DFT results

| Compound | Space group | Case | observed | Theory | Result |
|---|---|---|---|---|---|
| Ga2SeS (0001) surface | P321 | - | - | r²SCAN+rVV10 | E_surf 0.10 J m⁻² |
| Li2GaAlO4 | R-3m | - | - | HSE06 | volume per atom 8.4 A^3/atom |
| Cu3PSeS3 | Pmn21 | - | band gap = 2.06 eV (photoelectrochemical analysis) | DD-r²SCANH with spin-orbit coupling | calculated band gap 1.78 eV |
| Ge16IF31 | P1 | - | - | r²SCAN+D4 | volume per atom 17.4 A^3/atom |
| W12Po2Se11S11 | Cm | - | - | r²SCAN+D4 | heat of formation -0.66 eV/atom |
| Al2Cu2Te3S (001) surface | C2 | - | - | r²SCAN+rVV10 | E_surf 0.57 J m⁻² |
| MgPt2Sn3 | Pn-3m | - | - | r2SCAN | shear modulus G 45 GPa; Young's modulus of elasticity 119 GPa |
| Sn3Na4GeP4 | P3m1 | - | - | r²SCAN+rVV10 | shear modulus G 22 GPa; Young's modulus of elasticity 55 GPa |
| Zn3Se2S | P3m1 | - | - | r²SCAN+rVV10 | B_0 72 GPa |
| Ti6Sn2B | Fm-3m | - | - | r2SCAN | largest atom-resolved magnetic moment 0.50 Bohr magnetons; magnetization 0.00 T; magnitude of the spin polarization at the Fermi level 0.00 %; min(E_non-FM) − E_FM -15 meV per magnetic atom |
| LaKGeO4 | Pnma | - | - | r²SCAN+rVV10 | volume per atom 16.8 A^3/atom |
| RhGa13In2O24 | P-1 | - | - | r²SCANh | heat of formation -2.00 eV/atom |
| WSi2N4 | P63/mmc | - | - | r²SCAN+rVV10 | volume per atom 10.4 A^3/atom |
| Ca2SrO3 | P-3m1 | Ru in an interstitial position (Ru_i) | - | r²SCAN, against HSE06's band edges | donor depth below E_c 1.86 eV; E_A − E_V 3.78 eV; depth of the deepest CTL from the closest band edge 2.44 eV |
| CeThO4 | P-3m1 | (10-13) surface | - | r2SCAN | E_surf 0.97 J m⁻² |
| ThBaO3 | Pnma | O vacancy (VO) | - | the study of a defect in DD-RSH-CAM (with r²SCAN's lattice and size correction) | E_C − E_D of the anion vacancy (DD-RSH-CAM) 1.91 eV; E_A − E_VBM of the defect (DD-RSH-CAM) 6.08 eV; deepest defect level from the nearest band edge (DD-RSH-CAM) 3.23 eV |
| Ge2Si5H2 | Aem2 | - | - | r²SCAN+D4 | net magnetization 0.00 μB/atom |
| AlLiCs2AsP | P-1 | - | - | r²SCAN+rVV10 | heat of formation -0.70 eV/atom |
| OsTa2 (105) surface | I4/mmm | - | - | r2SCAN | WF 4.15 eV |
| AlCuTeS | I212121 | - | - | HSE06 with spin-orbit coupling where it matters, averaged at 300 K, over all directions | average effective mass of holes with the HSE06 hybrid functional 0.56 m_e |
| GaHfRu2 | R-3m | - | - | r2SCAN | net magnetization 0.00 μB/atom |
| SnLa2Te (10-17) surface | R-3m | - | - | r2SCAN | E_surf 0.68 J m⁻² |
| CuPt-ordered Ga2AsP | R3m | - | Ga2AsP (alloy, F-43m): band gap = 2.0 eV (300 K); GaP0.5As0.5 (alloy, F-43m): smallest direct gap = 2.04 eV (polycrystal, 1e+17 carriers per cm³, 300 K, electroreflectance) | HSE06 | calculated minimum direct energy gap 1.86 eV; calculated fundamental gap including spin–orbit effects 1.76 eV |
| SnGa2BeAs4 | I-4 | - | - | r2SCAN | shear modulus G 47 GPa; Young's modulus of elasticity 115 GPa |
| rutile-type PdF2 | - | - | density = 5.76 g/cm³ (tetragonal, 298 K) | HSE06 | calculated minimum direct energy gap 3.20 eV; calculated fundamental gap including spin–orbit effects 3.16 eV; density 5.62 g/cm³; energy above the lowest-energy combination of other phases -168 meV atom⁻¹ |
| Hg2Rh5RuTi7 | I4mm | - | - | r2SCAN | heat of formation -0.64 eV/atom |
| RuCoP2 (011) surface | Pmc21 | non-spin-polarized | - | r2SCAN | E_surf 1.53 J m⁻² |
| Ag2HfCl6 | R-3 | - | - | HSE06+D3 | net magnetization 0.00 μB/atom |
| Ga16Co7Ti | I4/mmm | - | - | r2SCAN | shear modulus G 58 GPa; Young's modulus of elasticity 149 GPa |
| LaSr4AsSe4 | P42/m | neutral Se vacancy (VSe), selenium-rich environment | - | r²SCAN+rVV10 | defect formation enthalpy ΔH_f 4.96 eV |
| InTc3Lu2 | P63/mmc | - | - | r2SCAN | heat of formation -0.28 eV/atom |
| Ag3Sn | Amm2 | - | Ag3Sn (Pmmn): volume = 18.49 Å³/atom (diffraction) | r2SCAN | volume per atom 19.0 A^3/atom |